AgGaTe2 (I-42d), W substituting for Ag, 1 in 8
functional: HSE06
calculated widest gap near the Fermi level: 0.463 eV
calculated gap between filled and empty levels: 0.000 eV
measured: undoped AgGaTe2 (chalcopyrite, I-42d): band gap = 1.31 eV (300 K, direct)

ilmenite-type CaSnO3, K(Ca), site fraction 1/6
functional: HSE06
calculated widest gap near the Fermi level: 3.693 eV
calculated gap between filled and empty levels: 0.298 eV
net spin moment of the cell: 1 μB
largest spin moment on one atom: 0.320 μB
measured: undoped CaSnO3 (R-3): band gap = 4.4 eV (powder, optical absorption)

tetragonal KNbO3
functional: rVV10+U
calculated widest gap near the Fermi level: 1.631 eV
calculated gap between filled and empty levels: 1.631 eV

MgPb7Se8 (P-1, no. 2)
functional: HSEsol
calculated widest gap near the Fermi level: 0.919 eV
calculated gap between filled and empty levels: 0.919 eV

Rb2MnBr4 (I4/mmm, no. 139)
functional: HSE06
calculated widest gap near the Fermi level: 4.580 eV
calculated gap between filled and empty levels: 4.580 eV
largest spin moment on one atom: 4.617 μB

MgCd4S2Te3 (R3m, no. 160), Zn(Cd) (site 3 of 4), 8.33% Zn doping
functional: HSEsol
calculated widest gap near the Fermi level: 0.778 eV
calculated gap between filled and empty levels: 0.778 eV

ordered Sc0.625In0.375N (P4mm, no. 99), S(N) (site 8 of 8), 6.25% S doping
functional: HSE06
calculated widest gap near the Fermi level: 0.211 eV
calculated gap between filled and empty levels: 0.000 eV

YSc2InN4 (C2/m, no. 12)
functional: optPBE-vdW
calculated widest gap near the Fermi level: 0.839 eV
calculated gap between filled and empty levels: 0.839 eV

ZnAl2SeTe3 (P1, no. 1), Ga(Al) (site 2 of 2), 25% Ga doping
functional: r²SCAN+D4
calculated widest gap near the Fermi level: 1.587 eV
calculated gap between filled and empty levels: 1.587 eV

Mg2CdHgTe4 (I-4), Sb substituting for Te, 1 in 16
functional: TASK
calculated widest gap near the Fermi level: 1.832 eV
calculated gap between filled and empty levels: 0.000 eV

Al6PAs3Sb2 (Pm)
functional: TASK
calculated widest gap near the Fermi level: 1.726 eV
calculated gap between filled and empty levels: 1.726 eV

SrTcO3 (C2/m, no. 12)
functional: LDA
calculated widest gap near the Fermi level: 0.370 eV
calculated gap between filled and empty levels: 0.370 eV

ordered Sn0.8Ge0.2Se (I4, no. 79), Pb(Ge), site fraction 1/4
functional: r²SCAN+rVV10
calculated widest gap near the Fermi level: 0.354 eV
calculated gap between filled and empty levels: 0.354 eV

Hf3Ge3N8 (C2, no. 5), Si(Ge) (site 1 of 2), site fraction 1/6
functional: DD-RSH-CAM
calculated widest gap near the Fermi level: 3.276 eV
calculated gap between filled and empty levels: 3.276 eV

LaCuS2 (P2_1/c, no. 14)
functional: HSE06
calculated widest gap near the Fermi level: 2.295 eV
calculated gap between filled and empty levels: 2.295 eV

CaF2 (Fm-3m, no. 225)
functional: PBE0
calculated widest gap near the Fermi level: 10.13 eV
calculated gap between filled and empty levels: 10.13 eV
measured: band gap = 12.0 eV (298 K)

Cs2NaFeBr6 (I4/mmm, no. 139), Na(i)[0], 30-atom supercell
functional: DD-RSH-CAM
remark: not the ground state; doubtful
calculated widest gap near the Fermi level: 3.362 eV

orthorhombic MgGeN2 (Pna2_1, no. 33), Be(Ge), site fraction 1/8
functional: HSE06
calculated widest gap near the Fermi level: 2.747 eV
calculated gap between filled and empty levels: 0.947 eV
net spin moment of the cell: 2 μB
largest spin moment on one atom: 0.363 μB
measured: MgGeN2 (Pna21): band gap = 4.28 eV (film, optical transmittance)

Hf2TiN2O3 (Amm2, no. 38), Va(O)[0] (site 1 of 4), 48-atom supercell
functional: PBE0
remark: doubtful
calculated widest gap near the Fermi level: 2.354 eV

zircon-type GdVO4, Zr(V), 25% Zr doping
functional: PBEsol+SOC
calculated widest gap near the Fermi level: 2.983 eV
calculated gap between filled and empty levels: 0.000 eV

ordered HfSe1.25Te0.75 (Pm, no. 6)
functional: HSE06+D3(BJ)
calculated widest gap near the Fermi level: 0.338 eV
calculated gap between filled and empty levels: 0.338 eV

Ba3In2P4 (C2/c, no. 15)
functional: HISS+SOC
calculated widest gap near the Fermi level: 2.067 eV
calculated gap between filled and empty levels: 2.067 eV

Al6As5Sb (C222), neutral As vacancy (site 2 of 3), 24-atom cell
functional: HSE06
calculated widest gap near the Fermi level: 0.498 eV
calculated gap between filled and empty levels: 0.000 eV

Ge5Si7 (P-4m2, no. 115)
functional: GFN1-xTB (tight binding)
calculated widest gap near the Fermi level: 0.265 eV
calculated gap between filled and empty levels: 0.265 eV